Computed values

When NbMoMgC (space group P-3m1) is calculated with HSE, the computed electronic band gap is 0.00 eV.
We ran GGA-PBEsol on Sc3CoPt2 (space group P4/mmm) (at 12 GPa) and found that its computed electronic band gap is 0.00 eV.
When ScAuV2O7 (space group C2) is calculated with DD-r2SCANH, the computed electronic band gap is 3.56 eV.
We ran HSE on Co2CuAl3 (space group P4/mmm) (+1.5% biaxial strain in the (100) plane, other dimensions held) and found that its computed electronic band gap is 0.00 eV.
When C5BCl2MnO5 (space group Fdd2) is calculated with HSE06+D3, the computed electronic band gap is 5.11 eV.
We ran HSE on NaInP (space group P-1) and found that its computed electronic band gap is 0.75 eV.
We ran HSE on Ti6Sb2O (space group C2/m) and found that its computed electronic band gap is 0.00 eV.
As measured, unstrained Gd2O3 (Ia-3) has a band gap of 5.3 eV (approximate). We ran GGA-PBEsol on hexagonal Gd2O3 (space group P-3m1) (+0.5% biaxial strain in the (10-10) plane) and found that its computed electronic band gap is 2.99 eV.
When GaSCl (space group Amm2) (+0.75% biaxial strain in the (001) plane) is calculated with LDA (remark: doubtful: it relaxed to a cell whose proportions differ from the given one's by over 8%), the computed electronic band gap is 1.92 eV.
We ran r²SCAN on ZrFeCoSi (space group P4222) and found that its computed electronic band gap is 0.00 eV.
When TiFe5B2 (space group Immm) (on the lattice of HfFe5B2) is calculated with r²SCAN (remark: doubtful), the computed electronic band gap is 0.00 eV.
We ran r²SCAN on FeCo3B4 (space group Pmm2) and found that its computed electronic band gap is 0.00 eV.
We ran r2SCAN+SOC on NpAsS (space group P4/nmm) (+1% biaxial strain in the (001) plane) and found that its computed electronic band gap is 0.00 eV.
We ran HSE on Hf8Cr (space group I4/mmm) and found that its computed electronic band gap is 0.00 eV.
When CH8AsN3O4 (space group P21/c) (at 8 GPa) is calculated with r2SCAN+D3(BJ)-ATM, the computed electronic band gap is 4.55 eV.
We ran HSE on MgCdZn2S4 (space group I-42m) (+2.25% biaxial strain in the (001) plane, other dimensions held) and found that its computed electronic band gap is 3.00 eV.
We ran HSE on Sc5PdIn4 (space group P4/mmm) (on the lattice of Sc5PdGe4) and found that its computed electronic band gap is 0.00 eV.
We ran HSE on Na2ScBiSe2S2 (space group P2/m) (+1.5% biaxial strain in the (001) plane) and found that its computed electronic band gap is 2.36 eV.
When Rb2K2AgAuSb2 (space group Pm) is calculated with HSE, the computed electronic band gap is 1.65 eV.
We ran B1WC on LiSb3O4Cl2 (space group Amm2) and found that its computed electronic band gap is 2.97 eV.
We ran HSE06+D3 on tetrafluoromethane phase II (at 4 GPa) and found that its computed electronic band gap is 12.58 eV.
When Zr2WTi2C5 (space group R3m) (+1% uniaxial strain along [0001]) is calculated with r²SCAN, the computed electronic band gap is 0.00 eV.
When GeSi4C4Sn (space group I-4) is calculated with r2SCAN+D3(BJ), the computed electronic band gap is 1.29 eV.
When an atomically thin sheet of bismuth telluride chloride (BiTeCl) is calculated with GLLB-SC, the computed electronic band gap is 3.01 eV.
In the lab, unstrained Se (hexagonal, P3121) shows a band gap of 1.74 eV (300 K). We ran HSE12 on elemental selenium (Se) (space group C2221) (-3% uniaxial strain along [010], other dimensions held) and found that its computed electronic band gap is 1.69 eV.
When CuScSeTe (space group R3m) (-3% uniaxial strain along [11-20]) is calculated with HSE, the computed electronic band gap is 0.52 eV.
When unstrained Al (Fm-3m) is measured, the band gap is 0 eV (a metal, no gap). When hcp aluminium (space group P63/mmc) (-0.8% uniaxial strain along [0001]) is calculated with LDA, the computed electronic band gap is 0.00 eV.
We ran GW (G₀W₀@r2SCAN) on Bi3SbSe2Te4 (space group Pm) (+2% biaxial strain in the (010) plane) and found that its computed electronic band gap is 0.71 eV.
We ran HSE on Ti2ZrSnS8 (space group P2/m) (on the lattice of Hf2ZrSnS8) and found that its computed electronic band gap is 0.86 eV.
Experiment gives LiGaSe2 (I-42d) a band gap of 3.4 eV (powder, optical band gap). We ran GGA-PBEsol on chalcopyrite lithium selenogallate and found that its computed electronic band gap is 2.12 eV.
We ran HSE on TiWO4 (space group C2/m) and found that its computed electronic band gap is 0.00 eV.
When ordered Ti0.75Zr0.25O2 (space group P-42m) is calculated with M06-SX, the computed electronic band gap is 4.70 eV.